We ran DFT (PBEsol) on tetragonal Nb2HfN3 in I4/mmm (uniaxial strain ε = +2% along [001]) and found that its V/N is 11.0 A^3/atom.
We ran PET-OMat-S (machine-learned potential) on cubic Ti8CaSr7O24 in Pm-3m (under biaxial strain of -1% in the (111) plane) and found that its V/N is 12.0 A^3/atom.
We ran MACE-MPA-0 (machine-learned potential) on Ca3VCAs2 in P-6m2 and found that its V/N is 21.9 A^3/atom.
When hexagonal ordered Ge1.5Si1.5N4 in P-6 (under biaxial strain of +1.5% in the (0001) plane) is calculated with PET-OMat-S+D3(BJ) (machine-learned potential), the V/N is 11.7 A^3/atom.
Measurements on WO3 (P21/c) find a volume of 13.24 Å³/atom (diffraction). We ran DFT (PBEsol) on ReO3-type WO3 and found that its V/N is 13.8 A^3/atom.
In the lab, Sn (Fd-3m) shows a volume of 34.19 Å³/atom (diffraction). When α-Sn in Fd-3m is calculated with vdW-DF2, the V/N is 41.5 A^3/atom.
We ran DFT (PBE) on hexagonal NbTa2N3 in P-62m and found that its V/N is 11.4 A^3/atom.
We ran PBE+D3(BJ) on SnSiO4 in F222 (-3% biaxial strain in the (001) plane) and found that its V/N is 16.9 A^3/atom.
We ran rev-vdW-DF2 on trigonal PbGeCS in P3m1 and found that its V/N is 19.0 A^3/atom.
Experimentally, unstrained V2Mn2O7 (C2/m) has a volume of 12.85 Å³/atom (diffraction). We ran PET-OMat-S (machine-learned potential) on beta-V2Mn2O7 in C2/m (under biaxial strain of +2% in the (100) plane) and found that its V/N is 13.5 A^3/atom.
We ran DFT (PBE) on monoclinic Mn3MoO8 in P2/m (under biaxial strain of -1% in the (001) plane) and found that its V/N is 9.8 A^3/atom.
When ScBi2InO6 in R-3 is calculated with MACE-MPA-0 (machine-learned potential), the V/N is 15.0 A^3/atom.
We ran DFT (PBEsol) on monoclinic Pb7S6Se in C2/m (uniaxial strain ε = +2% along [001]) and found that its V/N is 26.2 A^3/atom.
We ran DFT (PBEsol) on trigonal ordered In0.25Al0.75N in P3m1 (at 8 GPa) and found that its V/N is 11.2 A^3/atom.
When hexagonal ordered Hg0.5Zn0.5S in P63mc is calculated with PET-MAD-S 1.6 (machine-learned potential), the V/N is 22.6 A^3/atom.
We ran DFT-LDA on hexagonal Al2NP in P-6m2 and found that its V/N is 15.8 A^3/atom.
We ran PBEsol+D3 on trigonal GaIn3Se3S in P3m1 and found that its V/N is 26.7 A^3/atom.
When monoclinic CoW2YO8 in P2 is calculated with PBE+U, the V/N is 12.5 A^3/atom.
When Au5Bi in R32 (+0.8% uniaxial strain along [1-100]) is calculated with DFT (PBE), the V/N is 20.1 A^3/atom.
We ran DFT (PBEsol) on orthorhombic In7Au4Sb in Amm2 (uniaxial strain ε = -1.5% along [010]) and found that its V/N is 23.5 A^3/atom.
We ran PET-OMAD-S (machine-learned potential) on tetragonal ordered Sc0.8Al0.2N in I4/mmm and found that its V/N is 10.7 A^3/atom.
We ran DFT (PBE) on tetragonal Ni2SrAs2 in I4/mmm and found that its V/N is 18.2 A^3/atom.
Measurements on unstrained FeBiO3 (R3c) find a volume of 12.40 Å³/atom (10 K, diffraction). When rhombohedral FeBiO3 (under biaxial strain of -2% in the (10-10) plane) is calculated with PET-OMat-S (machine-learned potential) (remark: not the ground state), the V/N is 12.6 A^3/atom.
When trigonal NiCuCaF6 in P-31c is calculated with PBE+U, the V/N is 13.2 A^3/atom.
When tetragonal Al2FeCrGe2 in P-4m2 (under biaxial strain of +3% in the (100) plane) is calculated with DFT (PBEsol), the V/N is 15.0 A^3/atom.
We ran rigid-ion Morse (force field) on orthorhombic TiSiO4 in Cmmm (uniaxial strain ε = +0.8% along [100]) and found that its V/N is 9.4 A^3/atom.
We ran r2SCAN meta-GGA on hexagonal InZr2B in P63/mmc and found that its V/N is 19.8 A^3/atom.
When GeSb in Fm-3m is calculated with DFT (PBE), the V/N is 24.7 A^3/atom.
We ran MACE-MPA-0 (machine-learned potential) on tetragonal NiPt2Fe in P4/mmm and found that its V/N is 13.8 A^3/atom.
We ran GFN1-xTB (tight binding) on rhombohedral ordered Si0.5Ge0.2Sn0.3 in R3m and found that its V/N is 25.4 A^3/atom.
In the lab, unstrained ZrO2 (P42/nmc) shows a volume of 11.16 Å³/atom (diffraction). We ran rigid-ion Morse (force field) on ZrO2 in P42/nmc (+2% uniaxial strain along [001]) (remark: doubtful) and found that its V/N is 11.2 A^3/atom.
We ran DFT (PBEsol) on RuCoNi2Ge4 in Pm and found that its V/N is 13.4 A^3/atom.